At the r2SCAN level, La₂CdPtO₆ (R3̄) (uniaxial strain ε = +2.4% along [11̄00]) shows an average volume per atom of 13.8 Å³ per atom.
According to PBEsol, SrFeN₂ (Cmce) (biaxially strained by +2.25% in the (100) plane) has an average volume per atom of 14.0 Å³ per atom.
At the r2SCAN level, NbRuCoPt (Pmmm) (biaxially strained by +3% in the (001) plane) shows an average volume per atom of 14.4 Å³ per atom.
According to MS1, tetragonal silicon disulfide (I4̄2d) (under an applied pressure of 1.5 GPa) has an average volume per atom of 21.9 Å³ per atom. Experiment gives SiS2 (I-42d) at ambient pressure a volume of 21.34 Å³/atom (diffraction).
At the PBEsol level, Y₂ScAlO₆ (R3̄) (uniaxial strain ε = +0.8% along [0001]) shows an average volume per atom of 11.3 Å³ per atom.
At the r2SCAN level, Nb2Co3NiSi6 (R3m) shows an average volume per atom of 13.8 Å³ per atom.
According to PBEsol, MnPd₄CuGa₂ (P4/mmm) (under an applied pressure of 6 GPa) has an average volume per atom of 13.4 Å³ per atom.
At the r2SCAN level, Nb₃Sb₂ (R3̄m) (under an applied pressure of 1 GPa) shows an average volume per atom of 21.2 Å³ per atom.